Calculated properties

Task: estimate the HSEsol result for β-FeSe (P4/nmm).
Answer: formation energy -0.53 eV/atom
Experiment gives it a formation enthalpy of -69 kJ/mol (298 K).

Task: estimate the G0W0 from HSE06 result for monoclinic WO3 (P21/c) (on the r2SCAN structure).
Answer: computed least direct gap 3.42 eV
Experimentally, WO3 (P21/c) has a smallest direct gap of 3.5 eV (direct optical gap, photoelectrochemical).

Task: estimate the DFT-LDA result for cubic GaN.
Answer: highest phonon at Γ with LO-TO splitting 732 cm⁻¹ and LO phonon at Γ 732 cm⁻¹
Experimentally, it has a zone-centre LO phonon of 743 cm⁻¹ (3C, zero-pressure value of linear fit, Raman under pressure).

Q: What does r2SCAN+D3 give for iseite (Mn$_{2}$Mo$_{3}$O$_{8}$) (remark: D3 may have made this false)?
A: The net magnetic moment is 0.00 μB/atom.

Q: What does DFT (PBE) give for szomolnokite (FeSO4·H2O) (C2/c) (remark: in its own antiferromagnetic order)?
A: The net magnetic moment is 0.00 μB/atom.

Task: estimate the vdW-DF-cx result for Ru4PrP12 (Im-3).
Answer: formation energy -0.72 eV/atom

Q: What does DFT (r2SCAN) give for HfPtSn (F$\bar{4}$3m)?
A: The formation energy is -1.09 eV/atom.

Task: estimate the DFT (r2SCAN) result for B2 FeAl.
Answer: volume 12.7 Å³/atom
When FeAl (Pm-3m) is measured, the volume is 12.32 Å³/atom (diffraction).

Task: estimate the optB86b-vdW result for CdI2-type MgI2 (P-3m1).
Answer: lattice constant a 4.158 Å and lattice constant c 6.854 Å
As measured, it has a = 4.14 Å (CdI2 type).

Q: What does r2SCAN+D4, Reuss's bound, as under hydrostatic pressure give for kagome metal CsTi$_{3}$Bi$_{5}$?
A: The bulk modulus is 22 GPa.

Q: What does revPBE give for delafossite CuAlO$_{2}$ (R$\bar{3}$m)?
A: The computed least direct gap is 2.64 eV.

Q: What does revPBE give for inverse Heusler Fe$_{2}$CoSi?
A: The net magnetic moment is 1.25 μB/atom.
In experiments on it, the saturation moment per atom is 1.22 μB (polycrystal, 5 K, SQUID magnetometry at 5 T).